First-principles data

## MoSe2 on ZrS2
r2SCAN+rVV10 with HSE06 band edges results
electron barrier from ZrS2 into MoSe2: 1.13 eV

## In2O3(100) (Ia-3)/GeO2(10-11) (P3_121) junction
r2SCAN+rVV10 with HSE06 band edges results
hole barrier from In2O3 into GeO2: 2.22 eV
electron barrier from GeO2 into In2O3: -0.606 eV

## Fm-3m LiBr(110) on P-62m CaP(10-10), fit 2
r2SCAN+rVV10 results
work of interfacial separation: 1.03 J/m2
minimum interfacial distance: 2.48 Å
interface dipole (ID): 1.24 eV

## Au(100) (Fm-3m)/BaO(100) (Fm-3m)
r2SCAN+rVV10 with HSE06 band edges results
remark: this method failed a lab check: a barrier's change between two metals on one substrate
n-type barrier height: 2.19 eV
p-type barrier height: 1.04 eV

## La2O2S(0001) (P-3m1) with an Al(110) (Fm-3m) overlayer, coincidence cell 3
r2SCAN+rVV10 results
minimum interfacial distance: 1.83 Å
interface dipole (ID): 1.97 eV

## ErAs/CdS(10-10) interface
r2SCAN results
specific interface energy γi: -1.07 J/m2

## Im-3m Mo(110) on P63/mmc Cr2AlC(0001), fit 2
r2SCAN+rVV10 results
work of interfacial separation: 5.67 J/m2
minimum interfacial distance: 2.38 Å
contact potential: -0.00741 eV

## Ca3Hf2O7 (Cmc2_1)
r2SCAN results
compression modulus: 150 GPa

## Fd-3m MgAl2O4(100) on I41/amd Mg2NF(001)
r2SCAN+rVV10 with HSE06 band edges results
hole barrier from MgAl2O4 into Mg2NF: -2.52 eV
electron barrier from Mg2NF into MgAl2O4: 1.08 eV

## Fm-3m Au(110) on R-3m BaGeF6(11-20)
r2SCAN+rVV10 results
minimum interfacial distance: 2.77 Å
interface dipole (ID): 0.203 eV

## Sb(0001) on Ga2O3(100) (β-gallia structure)
r2SCAN+rVV10 results
remark: this method failed a lab check: a work of adhesion's change between two substrates
work of separation (WoS): 0.320 J/m2
adhesion work (no more than twice the surface energy of the metal): 0.320 J/m2
contact angle θ: 86.3 degrees

## ZrReSi (P4/nmm)
r2SCAN results
lattice-mismatch strain for the best symmetry-conserving match to a diamond(001) substrate: 7.1 %
smallest supercell area lattice-matched to diamond(001) within 2%: 57 Å²
ε_misfit for the best simple lattice match to diamond(001) without symmetry breaking: 7.1 %
epitaxial strain on diamond(001) (best simple lattice match): 7.1 %

## GaSb0.3125P0.6875/GaAs interface (substrate: GaAs(001))
HSE06 + SOC results
hole barrier from GaSb0.3125P0.6875 into GaAs: 0.169 eV
computed band gap Eg of GaAs: 1.30 eV

## R-3m Y2C(0001) on P-3m1 Ta2C(0001)
r2SCAN+rVV10 results
work of interfacial separation: 3.14 J/m2
minimum interfacial distance: 3.16 Å
contact potential: -1.01 eV

## PrOI(001) (P4/nmm) with a BN(100) (F-43m) overlayer
r2SCAN+rVV10 results
work of interfacial separation: 0.270 J/m2
minimum interfacial distance: 3.20 Å
interface dipole (ID): 0.170 eV

## RuS2(100) (Pa-3) with a BaSnO3(100) (Pm-3m) overlayer
r2SCAN+rVV10 results
work of interfacial separation: 1.11 J/m2
minimum interfacial distance: 2.53 Å
interface dipole (ID): 0.308 eV

## HfO2(100) (P4_2/nmc) with a MgF2(110) (P4_2/mnm) overlayer
r2SCAN+rVV10 results
work of interfacial separation: 0.882 J/m2
minimum interfacial distance: 2.06 Å
interface dipole (ID): 1.52 eV

## Ca2HfSnO6 (P2_1/c)
r2SCAN results
compression modulus: 169 GPa

## ZrCo2Si2 (I4/mmm)
r2SCAN results
V/N: 13.3 Å³ per atom

## MgTi2O5(001) (Cmcm) with an Al(111) (Fm-3m) overlayer
r2SCAN+rVV10 results
minimum interfacial distance: 1.81 Å
interface dipole (ID): -0.0447 eV

## CaF2(111) (Fm-3m)/BaPdS2(010) (Cmcm) junction
r2SCAN+rVV10 with HSE06 band edges results
hole barrier from CaF2 into BaPdS2: -5.23 eV
electron barrier from BaPdS2 into CaF2: 3.06 eV

## Zr5Te4 (I4/m)
r2SCAN results
V/N: 25.4 Å³ per atom
experimental value: volume = 24.74 Å³/atom (293 K, diffraction)

## Bi2GeO5 (Cmc21), (401) surface
r2SCAN results
remark: may be polar
surface energy per unit area: 0.89 J/m2

## Lu2Ti4Ga3N3(021) (Cmcm)
PBEsol results
surface energy per unit area: 1.97 J/m2